{"formula": "monoclinic CdTe5", "sg": "P2/m", "xc": "GGA-PBEsol", "V/N [Å^3/atom]": 30.2}
{"formula": "ZnInAlS4", "sg": "I-4", "xc": "PET-OMAD-S (machine-learned potential)", "V/N [Å^3/atom]": 21.7}
{"formula": "Ta3NbMo2", "sg": "P4/mmm", "xc": "DFT-LDA", "V/N [Å^3/atom]": 16.5}
{"formula": "rhombohedral SnBi2Se2Te2", "sg": "R3m", "case": "-1.6% biaxial strain parallel to (0001)", "xc": "r²SCAN+rVV10", "V/N [Å^3/atom]": 30.9}
{"formula": "zinc-blende cadmium oxide", "case": "pressure: 6 GPa", "lab value": "CdO (Fm-3m) at ambient pressure: volume 12.94 Å³/atom (diffraction)", "xc": "r2SCAN meta-GGA", "V/N [Å^3/atom]": 15.7}
{"formula": "trigonal RbPtO6Cl", "sg": "P312", "case": "+0.5% [0001] uniaxial strain", "xc": "r²SCAN+rVV10", "V/N [Å^3/atom]": 14.4}
{"formula": "rhombohedral Ru2Cu", "sg": "R32", "xc": "r2SCAN meta-GGA", "V/N [Å^3/atom]": 13.0}
{"formula": "Cs4Na2Li2TeSe3", "sg": "Fmm2", "case": "at 1.5 GPa", "xc": "WC", "V/N [Å^3/atom]": 30.4}
{"formula": "triclinic MgZn2In2Se6", "sg": "P1", "case": "+2% biaxial strain parallel to (100)", "xc": "MACE-MPA-0 (machine-learned potential)", "V/N [Å^3/atom]": 28.1}
{"formula": "Ir", "sg": "I4/mmm", "lab value": "Ir (Fm-3m): volume 14.15 Å³/atom (diffraction)", "xc": "rev-vdW-DF2", "V/N [Å^3/atom]": 14.8}
{"formula": "rhombohedral NaLaLiInCl6", "sg": "R3", "xc": "r²SCAN+rVV10", "V/N [Å^3/atom]": 27.4}
{"formula": "monoclinic La4NiPt3Si4", "sg": "C2", "case": "pressure: 1 GPa", "xc": "HSE06 hybrid DFT", "V/N [Å^3/atom]": 21.4}
{"formula": "monoclinic Zr4Ti2O3", "sg": "C2/m", "xc": "r2SCAN meta-GGA", "V/N [Å^3/atom]": 14.8}
{"formula": "cubic MnAu2Ga", "sg": "Fm-3m", "case": "-1.2% [110] uniaxial strain", "xc": "r2SCAN meta-GGA", "V/N [Å^3/atom]": 16.4}
{"formula": "TaNb3V", "sg": "Cm", "xc": "r2SCAN meta-GGA", "V/N [Å^3/atom]": 17.1}
{"formula": "AgIn5S4Se4", "sg": "P-42m", "xc": "GGA-PBEsol", "V/N [Å^3/atom]": 26.4}
{"formula": "tetragonal CaAuNiGe2", "sg": "I-4m2", "xc": "PET-OMat-S (machine-learned potential)", "V/N [Å^3/atom]": 18.9}
{"formula": "rhombohedral CdGaAsSe", "sg": "R3m", "xc": "r2SCAN meta-GGA", "V/N [Å^3/atom]": 25.5}
{"formula": "MgZnSe2", "sg": "P-4m2", "case": "at 2 GPa", "xc": "SCAN+rVV10", "V/N [Å^3/atom]": 23.4}
{"formula": "Ir2Si", "sg": "P-62m", "xc": "HISS", "V/N [Å^3/atom]": 13.6}
{"formula": "rhombohedral B7P2Bi3Sb2", "sg": "R3m", "case": "pressure: 2.5 GPa", "xc": "GGA-PBEsol", "V/N [Å^3/atom]": 16.6}
{"formula": "trigonal TaV4CN4", "sg": "P3m1", "xc": "GGA-PBEsol", "V/N [Å^3/atom]": 9.0}
{"formula": "rhombohedral TaNbCuAl3", "sg": "R3m", "case": "-1% [1-100] uniaxial strain", "xc": "r2SCAN meta-GGA", "V/N [Å^3/atom]": 14.9}
{"formula": "tetragonal RbNaCdSe2", "sg": "I-4m2", "xc": "PET-OMat-S (machine-learned potential)", "V/N [Å^3/atom]": 30.6}